We ran PET-OMAD-S (machine-learned potential) on TiP-type ZrAs (P63/mmc) (at 2.5 GPa) and found that its volume is 19 Å³ per atom. As measured, ZrAs (P63/mmc) at ambient pressure has a volume of 20.16 Å³/atom (diffraction).